DFT results

Compound, Symmetry, Case, Functional, Remark, Result, measured
3C-SiC, -, -, GFN1-xTB (tight binding), doubtful: it includes the strain energy of another functional's geometry, energy per atom referenced to the R3m structure -15.82 meV per atom, -
HfSiGe2, P-4m2, -, PBEsol, without LO-TO splitting, maximum zone-center phonon frequency (no LO-TO splitting) 328 cm-1, -
cubic antiperovskite Ba3NAs, -, "uniaxial [111] strain of +1%, laterally clamped", r2SCAN, without LO-TO splitting, maximum zone-center phonon frequency (no LO-TO splitting) 117 cm-1, -
NbTiO4, Cmmm, -, PBE, doubtful: it includes the strain energy of another functional's geometry, formation energy -2.74 eV per atom, -
α-Fe, -, -, PBEsol, -, Debye temperature (elastic) 519.5 K, Debye temperature = 470 K (compiled low-temperature limit)
YAl7N8, Cmmm, -, PBEsol, -, mh* (harmonic average over directions) 0.557 m_e, -
NiCrPO5, C2/c, -, PBE+U, -, lattice constant a 7.601 Å; b-axis length 7.618 Å; cell length c 7.191 Å; conventional unit-cell parameter β 121.6 °, -
Ga2PAs, Pmn21, "under biaxial strain of +2% in the (001) plane, other dimensions fixed", PBEsol, doubtful, "orientationally averaged electronic relative permittivity εr,∞ 12.77; n∞ (orientational average) 3.574", -
MgZnAsF, P-6m2, -, revTPSS, doubtful: it includes the strain energy of another functional's geometry, formation energy -1.21 eV per atom, -
Pt2SSe3, P-3m1, ordered P-3m1 structure with 25% unlike-atom pairs, r2SCAN, -, density of states N(E) averaged over approximately EF ± 0.4 eV 0.189 states/eV per atom, -
Ta2O5, Pmmn, -, PBE, -, energy per atom referenced to the I4/mmm structure -110.0 meV per atom, -
CsCl-type CsAu, -, -2.4% uniaxial deformation along [001], PBE, without LO-TO splitting, maximum zone-center phonon frequency (no LO-TO splitting) 49 cm-1, -
Al2PAs, Pmn21, -, PBEsol, -, formation energy -0.50 eV per atom, -
TiNbN2, C2/m, -3% biaxial strain in the (001) plane, MACE-MPA-0 (machine-learned potential), -, E_strain 27.70 meV per atom; average of the two in-plane principal stresses (tension taken as positive) -15.44 GPa, -
CaSnZnO3, P4mm, external pressure of 1 GPa, revTPSS, -, theoretical Eg^dir 0.662 eV, -
BaFe2TiO6, P4/mmm, -, PBEsol, doubtful, crystal density 6.226 g/cm³; average distance from each atom to its closest neighbor 1.994 Å; lattice constant a 3.775 Å; cell length c 7.353 Å; average distance from the Ti site to its 12 nearest neighbors 2.507 Å, -